Calculated properties

crystal; symmetry; system; functional; remark; result; measured
MoPt₃Si₂; P4/mmm; -; HSE12; -; DOS near E_F (about ±0.2 eV) 0.419 states/eV per atom; -
CaSr₂RhO₅; Immm; -; DFT-r2SCAN; -; volume per atom 14.3 Å³ per atom; -
Hf2N2Se; P63/mmc; -1.6% biaxial strain in the (0001) plane; MS0; -; volume per atom 14.4 Å³ per atom; -
stannite-type CZGSe; -; +2.25% biaxial strain in the (110) plane; DFT-r2SCAN; -; "unit-cell parameter a 5.598 Å; lattice parameter c 11.44 Å; theoretical density 5.385 g/cm³; nearest-neighbor distance averaged over all atoms 2.427 Å; distance from selenium to the closest atom in its first coordination shell 2.417 Å; maximum distance from Se to its first-shell neighbors 2.517 Å"; "unstrained Cu2ZnGeSe4 (stannite, I-42m): density = 5.52 g/cm³ (X-ray); unstrained Cu2ZnGeSe4 (I-42m): a = 5.611, c = 11.051 Å (295 K, X-ray powder diffraction)"
CuCdAlSe3; Cm; on the lattice of CuCdAlS3; DFT-HSE06; -; calculated direct band gap 1.959 eV; -
Sb4TeSe3Cl4; P3m1; -2.4% biaxial strain in the (0001) plane; TASK; -; calculated direct band gap 2.031 eV; -
Na₄Y₂ScInTe₈; C2/m; -; DFT-PBEsol; -; ΔH_f -1.06 eV per atom; -
VMo₅Sn₂; P-4m2; -; DFT-r2SCAN; -; "unit-cell parameter a 5.088 Å; lattice parameter c 5.037 Å; theoretical density 9.780 g/cm³; nearest-neighbor distance averaged over all atoms 2.603 Å"; -
hexagonal lithium peroxide; P6₃/mmc; -1.5% biaxial strain in the (10-10) plane; QSGW; -; calculated direct band gap 7.566 eV; unstrained LiO (P63/mmc): optical gap = 3.0 eV (powder, 295 K, UV/Vis diffuse reflectance)
AgCdAlTe₃; Cm; -0.8% biaxial strain in the (001) plane; DFT (LDA); doubtful; directionally averaged hole effective mass (harmonic mean) 0.608 m₀; -
Pb₂TiSiO₆; P4/mmm; -; TPSS; doubtful: it includes the strain energy of another functional's geometry; ΔH_f -2.18 eV per atom; -
C₅H₈N₄O₄; Cc; at 2 GPa; DFT (LDA); -; directionally averaged hole effective mass (harmonic mean) 2.774 m₀; -
C₁₈H₁₄O₂Se₂; P-1; at 2 GPa; rVV10; -; volume per atom 9.6 Å³ per atom; -
Pt₅Al; P4/mmm; -; DFT-PBEsol; -; volume per atom 14.7 Å³ per atom; -
C₅N₄; R3c; +2.25% shear strain between [1-100] and [11-20]; HSE06+D3; -; calculated bandgap energy 7.61 eV; -
indium monoselenide; P6₃mc; -; HSE06+D3(BJ); -; calculated bandgap energy 1.17 eV; InSe (rhombohedral, R3m): band gap = 1.32 eV (indirect)